As measured, unstrained HAlO2 (Cmc21) has a refractive index of 1.652 (at 589 nm, middle principal value, optical mineralogy). Calculations on boehmite (HAlO2) (Cmc21) ((010) plane strained biaxially by -0.8%) with PBE+D3(BJ) yield a lowest optical phonon frequency at Γ (imaginary shown as negative) of 229.1 1/cm, an average ε_∞ of 2.899 and a long-wavelength index of refraction (isotropic average) of 1.702.
With LDA+U, we obtain for β-MnO2 (P42/mnm) (-0.5% biaxial strain in the (001) plane) a magnetic moment of 0.00 μ_B/atom.
With PBE, we obtain for CuO (cupric oxide) (Fm-3m) (cell parameters taken from NiO) (remark: doubtful) a B_0 of 201 GPa.
In the lab, TiSi (Pnma) shows a formation enthalpy of -39.2 kcal/mol (298 K). Calculations on TiSi (titanium monosilicide) (Cmmm) with AM05 yield a formation energy of -0.66 eV/atom.
Calculations on intermetallic Ag9CuIn2Sn4 (Cm) with LAK yield a mean density of states in a window of roughly ±0.4 eV centred on E_F of 0.300 states/eV per atom.
With HSE06, we obtain for ZrSn3Te8 (zirconium tin telluride) (R-3m) a calculated band gap of 0.00 eV.
With r2SCAN, we obtain for SnTi3O8 (tin titanium oxide) (P3m1) (remark: doubtful: it includes the strain energy of another functional's geometry) a formation energy of -2.75 eV/atom.
Measurements on ThRh3 (Pm-3m) find a volume of 17.73 Å³/atom (diffraction). Calculations on ThRh3 (Pm-3m) with r2SCAN+SOC yield an atomic volume of 17.3 A^3/atom.
With revPBE+D3(BJ), we obtain for In2AlN3 (Cmc21) (-0.8% biaxial strain in the (100) plane) an atomic volume of 13.6 A^3/atom.
With LDA, we obtain for Cu2AlGaO4 (Imm2) (+1% biaxial strain in the (001) plane) (remark: doubtful) a directionally averaged hole effective mass (harmonic mean) of 6.308 m_e.
Calculations on intermetallic AuCu3Sn4 (C2/m) with r2SCAN yield an atomic volume of 19.7 A^3/atom.
With MACE-MPA-0 (machine-learned potential), we obtain for As1 Ga2 In3 Sb4 (R3m) a lowest optical phonon frequency at Γ (imaginary shown as negative) of 27.19 1/cm.
With MACE-MPA-0 (machine-learned potential), we obtain for RuZrMo4N6 (ruthenium zirconium molybdenum nitride) (P3m1) a lowest optical phonon frequency at Γ (imaginary shown as negative) of 60.98 1/cm.
Calculations on Ge1 O2 Sn1 Te2 (Cmmm) with PBE yield an atomic volume of 21.6 A^3/atom.
Measurements on WTe2 (Td orthorhombic, Pmn21) find a = 6.282, c = 14.07 Å (300 K, powder XRD, on the paper's own axes). Measurements on unstrained WTe2 (Pmn21) find a density of 9.4 g/cm³. Calculations on WTe2 (tungsten ditelluride) (Pmn21) ((001) plane strained biaxially by -1.2%) with r2SCAN+D3(BJ) yield a cell length a of 3.460 Å, a cell length b of 6.197 Å, a c lattice constant of 14.40 Å, a mass density of 9.443 g/cm3, a ⟨d_NN⟩ of 2.737 Å and a minimum distance from Te to its nearest neighbors of 2.704 Å.
With PBE, we obtain for BaSrTi2O6 (BST50) (Amm2) (under biaxial strain of +3% in the (001) plane, other dimensions fixed) a mean in-plane stress (negative in compression) of 9.311 GPa.
With PBEsol, we obtain for Al2 As1 Ga1 Sb2 (P3m1) a lowest optical phonon frequency at Γ (imaginary shown as negative) of 43.94 1/cm.
With PBEsol, we obtain for Nb2CoNiSi2 (R-3m) an atomic volume of 15.0 A^3/atom.
With PBE, we obtain for intermetallic IrCo3 (Cmc21) a calculated band gap of 0.00 eV.
Calculations on Cl1 Cu1 P1 Sb1 (P3m1) with LDA yield an atomic volume of 19.9 A^3/atom.
In experiments on ZnGa2S4 (I-42m), a = 5.297 Å (tetragonal, powder, XRD). In experiments on ZnGa2S4 (phase not stated), the density is 3.8 g/cm³ (structure assignment uncertain). With r2SCAN+D3(BJ), we obtain for ZnGa2S4 (zinc thiogallate) (I-42m) a mass density of 3.885 g/cm3, a ⟨d_NN⟩ of 2.290 Å, a cell length a of 5.160 Å, a c lattice constant of 10.69 Å and a minimum nearest-neighbour distance for Ga of 2.285 Å.
Calculations on LuBiAl2O6 (lutetium bismuth aluminum oxide) (P4/mmm) (at 6 GPa) with PBEsol yield a calculated minimum direct band gap of 2.933 eV.
With MACE-MPA-0+D3(BJ) (machine-learned potential), we obtain for BaMg2P2 (P-3m1) (-1.2% biaxial strain in the (10-10) plane) an atomic volume of 23.7 A^3/atom.
Measurements on SrTiO3 (Pm-3m) find an electron mass of 1.8 mₑ (roughly, a density-of-states mass, at light doping, below 9 K, from the electronic specific heat, on Nb-doped single crystals). With TASK, we obtain for cubic SrTiO3 (Pm-3m) (at 6 GPa) an electron band mass of 0.62 m_e.